DFT results

r2SCAN+D4 run on MgCaH4 (P21/m, monoclinic), (100) surface, 11.5 Å film finished: electron affinity (EA) = 3.05 eV
PBEsol run on wurtzite AlP (P63mc, hexagonal), (10-10) surface, 13.4 Å film finished: electron affinity (EA) = 4.05 eV
revPBE run on rutile TiO2 (P42/mnm, tetragonal), (001) surface, 5.9 Å film finished: electron affinity (EA) = 3.93 eV; vs expt.: TiO2 (rutile, P42/mnm): electron affinity 4 eV (single crystal, vacuum-reduced n-type, derived using Au work function 4.9 eV, Au Schottky barrier height)
LDA run on beta-Ga2O3 (C2/m), (100) surface, 11.9 Å film finished: electron affinity (EA) = 5.25 eV; vs expt.: electron affinity 4 eV (single crystal, (100) face, photoemission spectroscopy)
LAK run on Bi5SbTe9, neutral tellurium monovacancy (site 7 of 9) in a sheet, 30-atom cell (remark: doubtful) finished: electron affinity (EA) = 4.12 eV
PBE run on CaAl2PbSi (P3m1), (11-20) surface, 4.3 Å film finished: electron affinity (EA) = 3.51 eV
PBE run on WZ InAs, (11-20) surface, 6.4 Å film finished: electron affinity (EA) = 4.08 eV; vs expt.: InAs (F-43m): electron affinity 4.9 eV
PBE0@PBE run on low cristobalite (SiO2), (001) surface, 5.3 Å film finished: electron affinity (EA) = 3.76 eV; vs expt.: SiO2 (phase not stated): electron affinity 0.9 eV